First-principles data

- PbSe3 (P-42_1m, #113): r²SCAN heat of formation -0.22 eV per atom
- Sr5Fe3F19 (Cc, #9): HSE06 HSE06-calculated average altermagnetic (AM) splitting of opposite-spin bands 0.006 eV
- Ba2NiThO6 (Fm-3m, #225): r²SCAN net magnetization 0.00 μ_B/atom
- CuV8O20 (C2, #5): r²SCAN reaction energy for sulfidation by H2S -1.37 eV per H₂S
- CrB2 (R-3m): r²SCAN cell volume per atom 7.8 Å³ per atom; vs experiment: CrB2 (P6/mmm): volume = 7.82 Å³/atom (diffraction)
- Hf2VN4 (P63/mmc): r²SCAN heat of formation -1.57 eV per atom
- Fe3Rh4In (Im-3m), double counting: fixed, bands: r2scan, kelvin: 600: r2SCAN+DMFT at 600 K with a fixed double counting, paramagnetic gap in the paramagnetic DMFT spectral function 0.0 eV, largest screened local moment along one axis from paramagnetic DMFT 2.91 μB, max. local √⟨m_z²⟩ (DMFT) 3.05 μB
- Sr3CoNbN4 (P-1): r²SCAN net magnetization 0.01 μ_B/atom